Simulation summary

crystal  space group  case  method  volume [Å³/atom]  experimental value
LaCuAl3  I4mm  -  PBE  19.8  -
kesterite Ag2ZnSiSe4  -  -  PBE  24.9  -
InGaAl2P4  P3m1, trigonal  P3m1 chemical order, 40% hetero-pairs  PBEsol  21.5  -
Pb2SeTe  R-3m, rhombohedral  under 1 GPa  PET-MAD-S 1.6 (machine-learned potential)  31.7  -
TaNbN  P3m1, trigonal  -  PBE  13.7  -
beta-gallium monoselenide  P6_3/mmc, hexagonal  biaxially strained by +1.2% in the (0001) plane  CHGNet 0.3.0+D3(BJ) (machine-learned potential)  24.1  unstrained GaSe (P63/mmc): volume = 24.13 Å³/atom (diffraction)
Cd4SSeTe2  Pm, monoclinic  under 1.5 GPa  PBE  30.5  -
V2GeSn  P3m1, trigonal  -  PBE  19.8  -